1. Pt2NiRu5 (#139): GGA-PBEsol DOS within ~0.2 eV of EF 1.275 states/eV per atom, Hill-averaged shear modulus GH 166.5 GPa, E_VRH 424.6 GPa, single-crystal elastic constant C11 489.5 GPa, single-crystal elastic constant C12 229.6 GPa, single-crystal elastic constant C13 234.9 GPa
2. Mn2FeIn (#123): MACE-MPA-0 (machine-learned potential) (remark: doubtful: it relaxed to a cell whose proportions differ from the given one's by over 8%; without LO-TO splitting) highest-frequency Γ mode without LO–TO splitting 212 1/cm
3. strontium aluminate (#62): r²SCAN+D3(BJ) ΔHf -3.22 eV/atom [observed: SrAl2O4 (P21): formation enthalpy = -2325 kJ/mol (298 K, Barin's thermochemical tables)]
4. C49 hafnium disilicide (#63): vdW-DF3-opt1 atomic volume 16.1 Å3/atom [observed: volume = 16.23 Å³/atom (diffraction)]
5. CaYAuAg (#216): GGA-PBEsol single-crystal elastic constant C44 34.22 GPa, direction-averaged Drude plasma frequency 5.516 eV, bulk resistivity × MFP, directional mean 10.09 10⁻¹⁶ Ω m², νH 0.322, polycrystalline P-wave velocity 3.689 km s⁻¹, aggregate shear-wave velocity VS 1.892 km s⁻¹
6. BaLaTe2 (R-3m), -1% biaxial strain in the (0001) plane: SevenNet-0 (machine-learned potential) energy difference ΔE with respect to the unstrained lattice 0.927 meV per atom, average in-plane normal stress (+ tensile, − compressive) -0.380 GPa
7. KZrNO5 (C2/c): optPBE-vdW atomic volume 12.8 Å3/atom
8. NbFeNiSi2 (#119): r²SCAN+rVV10 atomic volume 12.7 Å3/atom
9. SrCaF4 (P4/mmm): r²SCAN calculated Eg (direct) 7.604 eV
10. Sr2Sb2O2S3 (C2/m), +1.2% biaxial strain in the (001) plane: MACE-MPA-0 (machine-learned potential) atomic volume 22.9 Å3/atom
11. CaInSiH (#156): HISS atomic volume 19.9 Å3/atom
12. Cd7ZnSe8 (#156): r²SCAN electron band mass 0.10 m_e
13. LaCo2Si2 (#69): HSE DOS within ~0.4 eV of EF 0.294 states/eV per atom, frequency of the highest optical mode at Γ in the computed cell 389.0 1/cm
14. Ti5S4 (#87): PET-OMat-S (machine-learned potential) ΔHf -1.29 eV/atom
15. Ta8Cu (#139): HSE03 DOS within ~0.2 eV of EF 0.750 states/eV per atom
16. SrRhSn (#129), +3% [110] uniaxial strain, lateral dimensions fixed: GGA-PBEsol DOS within ~0.2 eV of EF 0.845 states/eV per atom, energy difference ΔE with respect to the unstrained lattice 5.885 meV per atom, axial stress under uniaxial loading (tensile positive) 1.980 GPa
17. MgCdZnO3 (P3m1), -1.5% biaxial strain in the (0001) plane: PET-MAD-S 1.6 (machine-learned potential) lattice thermal conductivity (κxx + κyy + κzz)/3 at 300 K 18.24 W/(m K), in-plane (⊥ c) lattice thermal conductivity at 300 K 22.88 W/(m K), c-axis lattice thermal conductivity at 300 K 8.964 W/(m K), orientation-averaged phonon thermal conductivity at 300 K for isotopically pure material 19.53 W/(m K)
18. HgZn5S6 (#156): GGA-PBEsol atomic volume 20.1 Å3/atom
19. C40 vanadium disilicide (#180), -2.4% axial strain in the [11-20] direction: GGA-PBEsol atomic volume 12.2 Å3/atom [observed: unstrained VSi2 (P6422): volume = 12.82 Å³/atom (diffraction)]
20. GeHfO3 (P21/m): mBEEF electron band mass 0.83 m_e
21. 3R-silver indium oxide, +2.4% axial strain in the [1-100] direction: PET-OMat-S (machine-learned potential) lowest Γ-point phonon frequency excluding acoustic modes (imaginary reported as negative) 79.80 1/cm
22. Si3GeSn2 (P3m1): MS2 calculated Eg (direct) 0.420 eV
23. Sr2La2Ag2Se3S3 (#8): GGA-PBEsol polycrystalline P-wave velocity 3.865 km s⁻¹, aggregate shear-wave velocity VS 2.065 km s⁻¹, Debye characteristic temperature from elastic data 233.5 K
24. Pb3ZnSn2Te6 (Amm2), on the lattice of Pb3CdSn2Te6: PET-OMAD-S (machine-learned potential) lowest Γ-point phonon frequency excluding acoustic modes (imaginary reported as negative) -81.57 1/cm